PET-MAD-S 1.6 (machine-learned potential) run on cubic CdSe [I-43m, No. 217] finished: volume = 36.8 Å³ per atom [experiment: CdSe (P63mc): volume = 28.05 Å³/atom (diffraction)]
PBEsol+DMFT run on Ru3AlCo3 [R3m] (remark: not the ground state) finished: largest lasting moment of a d shell in the paramagnet = 0.778 μB, largest instantaneous moment of a d shell = 1.651 μB, mass enhancement of the quasiparticles = 1.810
optB86b-vdW run on UPdGa [P-62m] finished: net magnetic moment = 0.69 μB per atom
LDA run on orthorhombic PbHg3S2Se2 [Pmm2, No. 25], Amm2 order finished: mean electron effective mass = 0.44 electron masses